Computed values

formula & symmetry & functional & remark & result & observed \\
\hline
HgInPSe & R3m & r²SCAN+rVV10 & - & mean atomic volume 27.0 Å^3/atom & - \\
Ga$_4$CaO$_7$ & C2/c & HSE & - & calculated E$_{gap}$ 4.48 eV & - \\
Cu2WTe4 & I-42m & r²SCAN+rVV10 & - & magnetic moment 0.00 Bohr magnetons per atom & - \\
orthorhombic diruthenium trisilicide & - & MPB, on r²SCAN with the gap of HSE06 & the shortest wavelength that was tried & min. wavelength for anomalous dispersion (negative β$_2$) in a waveguide 1264 nm & - \\
GaBe$_2$CuSe$_4$ & I$\bar{4}$2m & r²SCAN with independent particles and HSE06's gap, at long wavelengths & - & static birefringence Δn (IPA) 0.022; n(0) (IPA) 2.54 & - \\
Mg$_3$Ge$_9$B$_{36}$C & R3m & r²SCAN & - & clamped-ion dielectric permittivity ε(∞) 9.13; frequency of the softest optical mode at the Brillouin-zone center 80 1/cm; wavenumber of the highest vibrational mode at the Brillouin zone center with TO–LO splitting 1062 1/cm; average frequency of the IR-active modes 107 1/cm & - \\
silver metasilicate & P2$_1$2$_1$2$_1$ & GGA-PBEsol & - & mean atomic volume 13.2 Å^3/atom & volume 13.35 Å³/atom (diffraction) \\
Cu$_4$RbSe$_3$ & P4/mmm & r²SCAN+rVV10 & - & ρ 6.09 g cm⁻³; E$_{hull}$ (compound itself excluded from the hull) 13 meV/atom; E$_{coh}$ 3.63 eV/atom; electronic density of states at the Fermi level N(E$_F$) 0.37 per eV per atom & - \\